Simulation summary

| Compound | Space group | Method | Volume [Å³/atom] | experiment |
|---|---|---|---|---|
| rhombohedral CuCrS₂ | R3m, no. 160 | DFT (PBEsol) | 15.6 | volume = 16.35 Å³/atom (diffraction) |